Calculated properties

r2SCAN+rVV10 predicts that Ta substituting for V in VAgGa in P4/nmm (1 in 8) has a D(E) averaged from about 0.4 eV below to about 0.4 eV above EF of 0.451 states/eV per atom. r2SCAN+D3(BJ) predicts that an isolated sheet of scandium tantalate (ScTaO4) in #10 (number of layers: 3) has a mean nearest-neighbor separation of 2.004 Å, a geometric thickness (center to center of the outermost atoms) of 11.23 Å and an average interlayer spacing of 4.611 Å. r2SCAN meta-GGA gives the Pt4Pd4Bi (100) surface in #139 (12.7 Å slab) a mean nearest-neighbor separation of 2.739 Å, a vertical distance between the film's topmost and bottommost nuclei of 11.16 Å and a separation of the closest pair of atoms of 2.664 Å. HSE06 hybrid DFT gives the point defect In_Ti in columbite titanium dioxide (substitution level 1/16) a computed widest gap in the density of states around EF of 3.668 eV, a computed energy gap between occupied and unoccupied states of 0.215 eV, a net μ_spin per cell of 0.999 Bohr magnetons and a largest atomic spin magnetic moment of 0.302 Bohr magnetons. Experimentally, TiO2 (Pbcn) has a band gap of 3.18 eV (powder, nanostructure, valence-loss EELS and UV-VIS diffuse reflectance). HSE06 hybrid DFT predicts that Mg2GaAl3O8 in #160 has an onset of the high-absorption region (α ≥ 10/μm) of 6.866 eV, a power reflection coefficient at 589 nm of 6.423 %, an optical constant n at 589 nm of 1.679, an optical constant k at λ = 589 nm of 0.000, an optical constant n at 193 nm of 1.874 and an optical constant k at λ = 193 nm of 0.106. r2SCAN+rVV10 predicts that the Sc2AlNbO7 (010) surface in #8 (13.3 Å slab) has an ionization energy of 6.55 eV. r2SCAN+D3(BJ) predicts that an isolated sheet of phosphonium bromide (PH4Br) in #129 (number of layers: 3) has an electron affinity of 3.51 eV. DFT-LDA predicts that an isolated sheet of 1T-vanadium(II) bromide (number of layers: 2) (remark: not the ground state) has an ionization energy of 4.61 eV. r2SCAN+D3(BJ) gives the Ca3RhIn3Ge2 (10-10) surface in #189 (12.7 Å slab) a surface formation energy of 1.15 J m⁻². r2SCAN meta-GGA gives Ba8CaSe3Te6 in #157 a harmonic average of the effective mass of holes over crystal directions of 0.483 mₑ and a mixing energy relative to Ca3SeTe2 and Ba3SeTe2 in the P-3m1 structure of 19.26 meV per atom. HSE06 hybrid DFT gives the neutral point defect H_i in Mg2TaPd9 in #123 (supercell size: 24 atoms) a D(E) averaged from about 0.4 eV below to about 0.4 eV above EF of 0.403 states/eV per atom. MGGAC predicts that the point defect Al_Co in hcp cobalt in #194 (substitution level 1/36) has a D(E) averaged from about 0.4 eV below to about 0.4 eV above EF of 0.867 states/eV per atom, a spin polarization near the Fermi level of -68.62 % and a largest atomic spin magnetic moment of 1.883 Bohr magnetons.